At the DFT-LDA level, an atomically thin sheet of hexagonal boron nitride (BN) (space group P-6m2) (2 ML) (remark: doubtful) shows an ionization energy of 6.17 eV.
At the r²SCAN level, a thin (001)-oriented layer of germanium dioxide (GeO2) (≈7 Å thick, Ge → Sn substitution at the outermost Ge sites) shows an ionization energy of 5.88 eV.
According to revPBE+D3(BJ), the (11-20) surface plane of rhombohedral CdMgS5Zn3 (space group R3m) (5.8 Å slab) has an ionization energy of 5.84 eV.
At the PBEsol+U level, the (110) surface plane of rutile titanium dioxide (13.0 Å slab) shows an ionization energy of 7.26 eV. In the lab, it shows an ionisation energy of 8.2 eV ((110) face).
According to GGA-PBEsol, the (010) surface plane of monoclinic Bi3SbSe2Te4 (space group Cm) (8.6 Å slab) has an ionization energy of 4.72 eV.
According to DFT-LDA, the (11-20) surface plane of trigonal C2Na2Pd (space group P-3m1) (6.7 Å slab) has an ionization energy of 4.25 eV.
At the HSE06@PBE level, an atomically thin sheet of monoclinic indium monoselenide (1L nanosheet) shows an ionization energy of 5.83 eV.
At the r²SCAN level, the (110) surface plane of zinc-blende aluminum phosphide (11.6 Å slab) shows an ionization energy of 6.02 eV.
According to GGA-PBE, the (110) surface plane of B1 lithium chloride (8.9 Å slab) has an ionization energy of 6.63 eV.
At the PBEsol+U level, the (010) surface plane of orthorhombic CoF4Na (space group Cmmm) (14.2 Å slab) shows an ionization energy of 8.52 eV.
According to LAK, the (110) surface plane of zinc-blende Si0.5Ge0.5 (21.5 Å slab, dangling bonds saturated with H) has an ionization energy of 4.67 eV.
At the r²SCAN+rVV10 level, an atomically thin sheet of monoclinic GeO4Sn2Zn (space group Pm) (1L nanosheet) (remark: doubtful) shows an ionization energy of 5.14 eV.
According to r²SCAN+D3(BJ), an atomically thin sheet of BeCSSi (remark: doubtful) has an ionization energy of 5.01 eV.
According to r²SCAN+D3(BJ), the (11-20) surface plane of rhombohedral sodium bismuth sulfide (NaBiS2) (space group R-3m) (8.0 Å slab) has an ionization energy of 4.92 eV.
According to DFT-LDA, the (0001) surface plane of alpha-quartz beryllium fluoride (7.0 Å slab) has an ionization energy of 9.25 eV.
According to GGA-PBE, the (010) surface plane of orthorhombic tantalum pentoxide (Ta2O5) (space group Pmmn) (19.7 Å slab) has an ionization energy of 5.61 eV.
According to GGA-PBEsol, the (100) surface plane of tetragonal aluminum thiophosphate (AlPS4) (space group I-4) (8.3 Å slab) has an ionization energy of 6.43 eV.
According to GGA-PBEsol, Ti substituting for Hf in a sheet of HfSe2 (1 in 12) has an ionization energy of 5.41 eV.
According to RPBE, the (110) surface plane of orthorhombic S4SnTi (space group Imma) (12.5 Å slab) has an ionization energy of 5.94 eV.
At the GGA-PBE level, an atomically thin sheet of ordered Sb2Se2.5S0.5 shows an ionization energy of 5.22 eV.
At the HSE06@PBE level, the (110) surface plane of B3 zinc oxide (9.8 Å slab) shows an ionization energy of 7.51 eV. In experiments on ZnO (P63mc), the ionisation energy is 7.82 eV (photothreshold).
According to WC, the (11-20) surface plane of rhombohedral Be3S2Se2Zn (space group R3m) (7.2 Å slab) has an ionization energy of 6.06 eV.
At the HSE level, a sheet of Sb2Te3 (space group R-3m) (1 layer) shows an ionization energy of 5.11 eV.
According to GGA-PBEsol, the (100) surface plane of t-zirconia (9.1 Å slab) has an ionization energy of 5.12 eV.
According to r²SCAN, the (010) surface of Ge2SeTe (space group Cm) (4.0 Å film) has an ionization energy of 5.09 eV.
At the vdW-DF level, a sheet of LaOBiS2 (space group P4/nmm) (2 layers) shows an ionization energy of 5.19 eV.
At the PBEsol+D3 level, the (101) surface plane of tetragonal ordered Ba0.5Sr0.5Cl2 (space group P4/mmm) (4.1 Å slab) shows an ionization energy of 6.84 eV.
At the HSE level, the (111) surface plane of diamond cubic silicon (space group Fd-3m) (12.6 Å slab, dangling bonds saturated with H) shows an ionization energy of 5.17 eV.
According to HSE06+D3(BJ), the (110) surface plane of orthorhombic Ge2LiN3 (space group Cmc21) (14.3 Å slab) has an ionization energy of 6.51 eV.
According to GGA-PBEsol, the (010) surface plane of orthorhombic Al5As2P2Sb (space group Imm2) (4.0 Å slab) has an ionization energy of 4.94 eV.
According to PBE+D3(BJ), a sheet of Ga2TeSe (space group P63mc) (4 layers) (remark: doubtful) has an ionization energy of 4.23 eV.
At the PBE+D3(BJ) level, a sheet of Bi2Te3 (space group R-3m) (3 layers) shows an ionization energy of 4.89 eV. In the lab, Bi2Te3 (R-3m) shows an ionisation energy of 5.3 eV (photoemission threshold).